Compound & Symmetry & Method & Volume per atom [Å³/atom] & experiment \\
\hline
PtAlO2 & P63/mmc & r²SCAN & 10 & - \\
Li4SrN2 & I41/amd, No. 141 & r²SCAN+rVV10 & 14 & - \\
CuZn2ScS4 & R3m & r²SCAN & 19 & - \\
KMn2AsS & I4mm, No. 107 & r²SCAN & 23 & - \\
Lu4TcTe2 & I4/mcm, No. 140 & r²SCAN+rVV10 & 27 & - \\
KRh2Sb2 & I4/mmm, No. 139 & r²SCAN+rVV10 & 25 & - \\
KTaB4 & P6/mmm, No. 191 & r²SCAN & 11 & - \\
K2PtAt6 & Fm-3m, No. 225 & r²SCAN+rVV10 & 41 & - \\
AuGa & Pnma, No. 62 & r²SCAN & 18 & volume = 17.14 Å³/atom (diffraction) \\
WSeBr4 & Cc, No. 9 & r²SCAN+rVV10 & 30 & - \\
MgPt5As & P4/mmm, No. 123 & r²SCAN & 16 & - \\
potassium hydroxide & P21/c, No. 14 & HSE & 14 & volume = 14.04 Å³/atom (diffraction) \\
NiAs-type titanium monoantimonide & P63/mmc, No. 194 & r²SCAN & 22 & volume = 22.91 Å³/atom (diffraction) \\
CsCl-type HoMg & - & r²SCAN & 27 & volume = 26.54 Å³/atom (diffraction) \\
SrPdN & P4/mmm & r²SCAN & 19 & - \\
Sr3Tl2H2 & I4/mmm, No. 139 & r²SCAN+rVV10 & 26 & - \\
YFe2Al2 & I4/mmm, No. 139 & r²SCAN & 17 & - \\
Li2Ba3AgAs3 & P-6m2 & r²SCAN+rVV10 & 27 & - \\
trinickel phosphide & R3, No. 146 & r²SCAN & 11 & Ni3P (I-4): volume = 10.98 Å³/atom (diffraction) \\
H3SI & R3m & r²SCAN & 19 & - \\
LuAgPb & F-43m, No. 216 & r²SCAN & 25 & - \\
NaYHgS3 & P21/m, No. 11 & r²SCAN+rVV10 & 23 & - \\
Sc2OsIn & P4/mmm, No. 123 & r²SCAN & 19 & - \\
WOSBr & C2, No. 5 & r²SCAN+rVV10 & 20 & - \\